DFT results

PBEsol gives In2O5Sn (Cmcm) a calculated E_gap of 1.34 eV.

r2SCAN+rVV10 gives the MnPt2Sc (100) surface (I4/mmm) (film 6.1 angstroms in thickness) a calculated E_gap of 0.00 eV.

GW (G₀W₀@PBEsol) gives AgAl2In3Se8 (P-4) a calculated E_gap of 1.28 eV.

BEEF-vdW predicts that the NiSiV (010) surface (Pnma) (film 3.5 angstroms in thickness) has a calculated E_gap of 0.00 eV.

In experiments on bulk AsOYZn (P4/nmm), the band gap is 1.9 eV (optical). LDA predicts that the AsOYZn (11-20) surface (R-3m) (film 3.9 angstroms in thickness) has a calculated E_gap of 1.45 eV.

HSE06 gives the (110) surface of V10Co (C2/m) (7.7 Å film) a calculated E_gap of 0.00 eV.

PBEsol predicts that the (010) surface of IrRh2In3 (Cmmm) (6.6 Å film) has a calculated E_gap of 0.00 eV.

Measurements on Cu3Sn (phase not stated) find a band gap of 0 eV (a metal, no gap). HSE06 predicts that Cu3Sn (I4/mmm) has a calculated E_gap of 0.00 eV.